Computed values

r²SCAN predicts that La₂O₂BrCl (P4mm) has a calculated electronic band gap of 4.43 eV.
HSE predicts that wurtzite-stannite Ag₂HgSnS₄ has a calculated electronic band gap of 1.03 eV. Experimentally, it has a band gap of 1.32 eV (wurtzite-stannite).
DD-r2SCANH with spin-orbit coupling predicts that BeTe (F-43m) has a calculated electronic band gap of 2.71 eV. Measurements on it find a band gap of 2.8 eV (indirect).
r2SCAN+rVV10 gives CrSBr (Pmmn) a calculated electronic band gap of 0.90 eV. Experimentally, it has a band gap of 1.5 eV (single crystal, direct, approximate value).
HSE predicts that Ba2ZnP2 (Ibam) has a calculated electronic band gap of 1.21 eV.
r²SCAN gives LiYPtSn (F4̄3m) a calculated electronic band gap of 0.82 eV.
r2SCAN+rVV10 gives Sc₂Rh₃Pb (P4/mmm) a calculated electronic band gap of 0.00 eV.
HSE06+D3 predicts that TiO₂ (Pmmn) has a calculated electronic band gap of 4.75 eV. In the lab, TiO2 (phase not stated) shows a band gap of 3.2 eV (bulk).
HSE06+D3 gives MgIn₂Se₄ (R3̄m) a calculated electronic band gap of 1.39 eV.
HSE predicts that NaLaSiSe₄ (P2₁) has a calculated electronic band gap of 3.04 eV.
r²SCAN gives M'-type YTaO₄ a calculated electronic band gap of 4.57 eV. As measured, it has a band gap of 5.1 eV (powder, absorption edge and luminescence excitation).
DD-r2SCANH with spin-orbit coupling predicts that TiOBr₂ (C2) has a calculated electronic band gap of 2.89 eV.
r2SCAN+rVV10 gives NaLi₂BiCl₆ (R3̄) a calculated electronic band gap of 4.41 eV.
HSE gives RbSnI₂Cl (Pnma) a calculated electronic band gap of 1.53 eV.
HSE gives Ba(OH)2 (Pnma) a calculated electronic band gap of 5.76 eV.
r²SCAN gives ThFeH₆ (R3̄m) a calculated electronic band gap of 1.85 eV.
r2SCAN+rVV10 gives Mg(NH2)2 (I-42d) a calculated electronic band gap of 3.45 eV.
r²SCAN gives UCoGe₃ (I4mm) a calculated electronic band gap of 0.00 eV.
r2SCAN+rVV10 gives Na3TlI4 (Cmmm) a calculated electronic band gap of 3.47 eV.
HSE predicts that KAs₄O₆Cl (Fmm2) has a calculated electronic band gap of 2.25 eV.
HSE gives SrSI (P2₁/c) a calculated electronic band gap of 3.14 eV.
HSE06+D3 predicts that Pb₂(BF₄)F₃ (Cm) has a calculated electronic band gap of 6.69 eV.
HSE gives brannerite-type MgV₂O₆ (C2/m) a calculated electronic band gap of 4.14 eV.
r²SCAN predicts that Ru₃Ge₅As₂ (I4̄3m) has a calculated electronic band gap of 0.00 eV.
r2SCAN+rVV10 predicts that LaBSe₃ (Pna2₁) has a calculated electronic band gap of 2.17 eV.
GGA-PBE gives Na₂Au (I4/mcm) a calculated electronic band gap of 0.00 eV.
r2SCAN+rVV10 gives CuAlSiTe₄ (I4̄) a calculated electronic band gap of 0.69 eV.
HSE predicts that Ba₂MgSb₂ (Pnma) has a calculated electronic band gap of 1.13 eV.
HSE predicts that NaAg₂TaS₄ (I4̄2m) has a calculated electronic band gap of 2.68 eV.
HSE gives trigonal Li₂ZrF₆ a calculated electronic band gap of 9.03 eV.
GW (G₀W₀@r2SCAN) predicts that YAlO3 (R-3c) has a calculated electronic band gap of 7.73 eV.
DD-RSH-CAM with spin-orbit coupling predicts that Cs₃MgICl₄ (I4/mcm) has a calculated electronic band gap of 6.79 eV.